Computed values

Mn₂Fe₂Ni₃ (R3m, #160)
functional: r2SCAN
net moment: 1.9 μB/atom

C₂H₇N₃S₂ (P1̄, #2)
functional: r2SCAN+D3(BJ)
lattice constant a: 4.596 Å
lattice constant b: 6.971 Å
lattice constant c: 8.635 Å
density: 1.694 g/cm³
mean distance to the nearest neighbour: 1.192 Å
shortest distance from N to its first shell of neighbours: 1.029 Å

fluorite-type AuIn₂, +1.5% uniaxial strain parallel to [111]
functional: r2SCAN
calculated band gap: 0.0 eV
lab value: unstrained AuIn2 (Fm-3m): band gap 0 eV (a metal, no gap)

C₄H₄GaI₃N₂ (P1̄, #2)
functional: LDA
calculated band gap: 2.1 eV

ordered SnS₀.₇₅Te₀.₂₅ (C2/c, #15), in the unit cell of Pb₄S₃Te
functional: PBEsol
mean distance to the nearest neighbour: 2.785 Å
mean distance from the Sn site to its 6 nearest neighbours: 3.027 Å

C₄H₁₆Cl₆N₂Pt (Immm, #71)
functional: r2SCAN+D3(BJ)
remark: doubtful
hole mass (harmonic mean over directions): 4.677 m_e

ordered PbS₀.₂₅Se₀.₅Te₀.₂₅ (C2/m, #12)
functional: r2SCAN
volume: 30 Å³/atom

MoWPt4 (C2/m), +1.6% biaxial strain in the (100) plane
functional: HSE06
density of states within about 0.2 eV of the Fermi level: 0.461 states/eV per atom

PdSn₃P₄ (Pmm2, #25)
functional: vdW-DF2
density of states within about 0.4 eV of the Fermi level: 0.267 states/eV per atom

fluorite-type SiO₂
functional: HSE06
volume: 8 Å³/atom
lab value: SiO2 (P3221): volume 13.03 Å³/atom (diffraction)

Mg₂SiS₄ (P3̄m1, #164)
functional: r2SCAN
volume: 20 Å³/atom

V₄AuAlGe₂ (P6̄m2, #187)
functional: MACE-MPA-0 (machine-learned potential)
elastic constant C44: 39.07 GPa
Poisson's ratio (Hill average): 0.400
longitudinal speed of sound in a polycrystal: 4.907 km/s
transverse speed of sound in a polycrystal: 2.003 km/s
elastic Debye temperature: 273.4 K

TiWO₅ (Amm2, #38), ε_biax = -3% in the (010) plane
functional: r2SCAN
remark: doubtful
energy relative to the unstrained cell: 38.86 meV/atom

TiMo3S6Te2 (P3m1), +1.6% biaxial strain in the (0001) plane, other dimensions held
functional: HSE06+D3(BJ)
calculated band gap: 0.0 eV

TaAg₈ (I4/mmm, #139)
functional: r2SCAN
volume: 18 Å³/atom

Mo₃GeSi₅ (I4mm, #107)
functional: MVS
density of states within about 0.2 eV of the Fermi level: 0.078 states/eV per atom